{"compound": "Ba3SiS4O", "space_group": "R3m, No. 160", "method": "PBEsol", "energy of formation [eV/atom]": -2.0}
{"compound": "InGa2N2As", "space_group": "Imm2", "method": "r2SCAN", "density of states within about 0.4 eV of the Fermi level [states/eV per atom]": 0.099}
{"compound": "calcium hafnium nitride (CaHfN2)", "space_group": "P4/nmm, No. 129", "method": "LDA", "mean electronic relative permittivity": 6.711, "long-wavelength refractive index (mean over directions)": 2.591, "birefringence (extraordinary less ordinary index)": -0.008}
{"compound": "4H-Cu", "lab value": "Cu (Fm-3m): volume = 11.50 Å³/atom (diffraction)", "method": "r2SCAN", "volume [Å³/atom]": 11}